Compound & Space group & Case & experiment & Theory & Remark & Calculated band gap [eV] \\
\hline
ScSbSe2Te & R3m & - & - & r²SCAN+rVV10 & - & 1.14 \\
monoclinic InGaO3 & C2/m & +1.6% biaxial strain in the (001) plane & unstrained InGaO3 (β-Ga2O3 type, C2/m): band gap = 3.3 eV (approximate) & HSE06@PBE & - & 3.12 \\
Ag5InSn2 & Pmm2 & - & - & DFT-LDA & - & 0.00 \\
A15 Zr3Au & - & - & band gap = 0 eV (a metal, no gap) & r2SCAN meta-GGA & - & 0.00 \\
MgZn2O3 & Cm & Cm ordering, 44% unlike pairs & MgZn2O3 (alloy, P63mc): band gap = 3.99 eV (film, optical transmission) & r2SCAN meta-GGA & - & 2.09 \\
Ni3Sn2Sb2 & C2/m & under +1.5% shear between [010] and [100] & - & DFT (PBEsol) & - & 0.00 \\
SnSSe & P1 & - & SnSSe (alloy, P-3m1): band gap = 1.59 eV (nanostructure, diffuse reflectance) & optB88-vdW & - & 1.37 \\
Ba2LaTaO6 & R-3 & - & - & DFT (PBEsol) & - & 3.69 \\
TiMoCN & P3m1 & keeping the ZrMoCN lattice & - & DFT-LDA & - & 0.00 \\
indium orthoniobate & P2/c & - & - & GW (G0W0 from PBE) & - & 4.70 \\
GaAlN2 & P-6m2 & - & - & GW (G0W0 from PBEsol) & - & 2.90 \\
W4SSe7 & P3m1 & - & - & r2SCAN meta-GGA & - & 0.86 \\
HfWO4 & Pmmm & - & - & DFT-LDA & - & 0.00 \\
titanium(IV) oxide & Pnma & -1.5% equibiaxial strain in (001) & unstrained TiO2 (phase not stated): band gap = 3.0 eV (bulk) & GFN1-xTB (tight binding) & doubtful: it relaxed to a cell whose proportions differ from the given one's by over 8% & 2.22 \\
Na2Bi2S3Te & Cm & under uniaxial strain of +0.8% in the [100] direction & - & DFT (PBE) & - & 1.12 \\
LiCo2S4 & Fd-3m & - & - & DFT (PBE) & - & 0.00 \\